Simulation summary

Task: estimate the r2SCAN+SOC result for the lutetium nitride LuN2 (Fm-3m, cubic).
Answer: DOS near EF (about ±0.2 eV) 1.215 states/eV per atom, Fermi velocity averaged over the Fermi surface 3.473 10⁵ m/s, intraband plasma frequency ωp (isotropic average) 6.808 eV and mean ρ0 × λ over crystal directions 5.101 10⁻¹⁶ Ω m²

Q: What does PBEsol give for 1T-palladium ditelluride (+0.8% biaxial strain in the (0001) plane)?
A: The theoretical band-gap energy is 0.00 eV.
In the lab, unstrained PdTe2 (P-3m1) shows a band gap of 0 eV (a metal, no gap).

Task: estimate the PBEsol result for the Ti-Rh-Al compound TiRhAl2 (P4/mmm, tetragonal).
Answer: second-order elastic constant C13 120.7 GPa, second-order elastic constant C33 215.9 GPa, second-order elastic constant C44 111.3 GPa, intraband plasma frequency ωp (isotropic average) 4.803 eV, basal-plane Drude plasma energy ħω_p 5.180 eV and intraband plasma frequency ωp (E ∥ c) 3.943 eV

Q: What does rev-vdW-DF2 give for BN (boron nitride) (P-6m2, hexagonal) (+1.5% biaxial strain in the (0001) plane)?
A: The bulk modulus K is 121 GPa.
When unstrained BN (cubic, F-43m) is measured, the bulk modulus is 401 GPa (polycrystal, 298 K).

Q: What does AM05 give for ZrS (zirconium monosulfide) (P4/nmm, tetragonal) (remark: doubtful)?
A: The Fermi velocity averaged over the Fermi surface is 5.004 10⁵ m/s.

Task: estimate the LDA result for the Ag-In-Au compound Ag2InAu (P4/mmm, tetragonal).
Answer: formation enthalpy -0.11 eV per atom

Task: estimate the PBEsol result for zinc-blende BeSe (F-43m) (+1.2% uniaxial strain along [110]).
Answer: bulk modulus K 78 GPa
Experiment gives unstrained BeSe (zinc blende (B3), F-43m) a bulk modulus of 92.2 GPa (powder, 300 K).

Q: What does PBEsol give for fcc copper?
A: The bulk modulus K is 169 GPa.
Experimentally, it has a bulk modulus of 138 GPa (fcc).

Task: estimate the PBEsol result for half-Heusler TiPtGe (at 6 GPa).
Answer: polycrystalline Poisson's ratio ν (Hill average) 0.345, aggregate compressional wave velocity VP 5.226 km/s, polycrystalline transverse sound velocity 2.539 km/s and ΘD (elastic) 332.3 K

Task: estimate the Stillinger-Weber (force field) result for Hg3STe2 (I-4m2, tetragonal) (remark: without LO-TO splitting).
Answer: maximum zone-center phonon frequency (no LO-TO splitting) 327 cm-1

Task: estimate the r2SCAN result for the molybdenum ruthenium nitride MoRuN (P4/nmm, tetragonal).
Answer: ρ0 × λ (∥ c) 15.38 10⁻¹⁶ Ω m²

Q: What does PET-OMAD-S (machine-learned potential) give for chalcopyrite zinc tin diphosphide (I-42d, tetragonal)?
A: The second-order elastic constant C44 is 48.07 GPa, the polycrystalline Poisson's ratio ν (Hill average) is 0.281, the aggregate compressional wave velocity VP is 5.073 km/s, the polycrystalline transverse sound velocity is 2.800 km/s and the ΘD (elastic) is 330.1 K.
In experiments on ZnSnP2 (I-42d), the Debye temperature is 352 K (chalcopyrite).

Task: estimate the PBE result for VGeSi (P4/nmm).
Answer: DOS near EF (about ±0.2 eV) 0.415 states/eV per atom

Q: What does PBEsol give for the magnesium lead sulfide MgPbS2 (P4/mmm, tetragonal)?
A: The bulk modulus K is 65 GPa.

Task: estimate the PBEsol result for alpha-copper(I) gallium oxide (at 20 GPa).
Answer: volume 9.9 Å³ per atom
In experiments on CuGaO2 (R-3m) at ambient pressure, the volume is 11.32 Å³/atom (diffraction).

Task: estimate the HSE06 result for MgTe2 (magnesium ditelluride) (Pa-3, cubic) (on the lattice of RuTe2) (remark: doubtful: the step to a band edge, which was taken from another method's bands, may not hold here).
Answer: theoretical band-gap energy 0.70 eV